CsLu7Se11 (space group Cmce) by RPBE => cell volume per atom 30.3 Å3/atom; vs lab value: volume = 28.19 Å³/atom (293 K, diffraction)
lanthanum copper oxysulfide (LaCuOS) (space group P4/nmm), single point on the r2SCAN geometry by HSE06 with spin-orbit coupling => calculated bandgap energy 2.89 eV; vs lab value: band gap = 3.1 eV (ZrCuSiAs type, direct)
Hf$_{5}$Sn$_{3}$ (space group P6$_{3}$/mcm) by LAK => unit cell dimension a 8.506 Å, unit-cell parameter c 5.782 Å; vs lab value: a = 8.39 Å (Mn5Si3 type)
CdI2-type titanium dichloride by r2SCANh => cell volume per atom 23.8 Å3/atom
fluorite CdF2 (space group Fm-3m), on the r2SCAN structure by AFQMC, under hydrostatic pressure (remark: in a supercell of 6 atoms, carried to the infinite crystal by the RPA) => bulk modulus K 119 GPa; vs lab value: bulk modulus = 100.53 GPa (fluorite, 295 K, isothermal, ultrasonic pulse)
KAg$_{2}$SbS$_{4}$ (space group I$\bar{4}$2m) by r2SCAN+D4 => cell volume per atom 24.8 Å3/atom; vs lab value: volume = 25.01 Å³/atom (diffraction)
cotunnite-type barium iodide by B3LYP => calculated smallest direct gap 5.04 eV
Li$_{2}$WO$_{3}$(TeO$_{3}$) (space group P2$_{1}$/c) by HSEsol => E$_{f}$ -1.92 eV/atom
hexagonal palladium silicide by r2SCAN+D4 => net magnetic moment μ 0.00 μ_B/atom
TlAgSe$_{2}$ (space group P$\bar{3}$1m) by AM05 => net magnetic moment μ 0.00 μ_B/atom
neodymium scandate (NdScO$_{3}$) (space group Pnma), single point on the r2SCAN geometry by G₀W₀@HSE06 (remark: 4f levels left out) => calculated smallest direct gap 7.38 eV; vs lab value: NdScO3 (Pnma): band gap = 5.52 eV (film, ellipsometry)
EuIn2As2 (space group P63/mmc) by DFT-PBE => spin moment at the Eu site 6.80 μ_B
ferric oxychloride (FeOCl) (space group Pmmn) by r2SCAN0 => unit cell dimension a 3.297 Å, b-axis lattice constant 3.765 Å, unit-cell parameter c 8.192 Å; vs lab value: a = 3.79 Å (on the paper's own axes)
dinickel boride (Ni$_{2}$B) (space group I4/mcm) by DFT (LDA) => unit cell dimension a 4.871 Å, unit-cell parameter c 4.174 Å; vs lab value: a = 4.98, c = 4.24 Å (CuAl2 type (C16))
orthorhombic zinc silicon nitride by HSE06+D3 => calculated bandgap energy 5.03 eV
Th2S3 (space group Pnma) by PBE0 => E$_{f}$ -2.20 eV/atom; vs lab value: formation enthalpy = -1083.7 kJ/mol (298 K)
K2CrO4 (space group Pnma) by B3LYP => highest zone-centre mode frequency (LO/TO splitting included) 995 cm-1
spinel MnV$_{2}$O$_{4}$ by HSEsol => E$_{f}$ -2.62 eV/atom
paraelectric antimony sulfide iodide by r2SCAN+rVV10 => electronic contribution to the dielectric constant 9.09; vs lab value: SbSI (phase not stated): electronic permittivity = 10 (along c, 295 K)
RbInS$_{2}$ (space group C2/c) by revTPSS => E$_{f}$ -0.99 eV/atom
mullite-type PbAlO(BO$_{3}$) by r2SCANh => unit cell dimension a 7.039 Å, b-axis lattice constant 5.729 Å, unit-cell parameter c 8.006 Å; vs lab value: a = 6.921, b = 5.713, c = 8.021 Å (diffraction, on the paper's own axes)
filled skutterudite LaOs$_{4}$Sb$_{12}$ by DFT-r2SCAN => E$_{f}$ -0.26 eV/atom
NaV2O4 (space group C2/c) by r2SCAN+D3 => net magnetic moment μ 0.43 μ_B/atom
ZnTe (space group F-43m) by BLYP => transverse optical phonon frequency at the Γ point 152 cm-1; vs lab value: zone-centre TO phonon = 177 cm⁻¹ (300 K)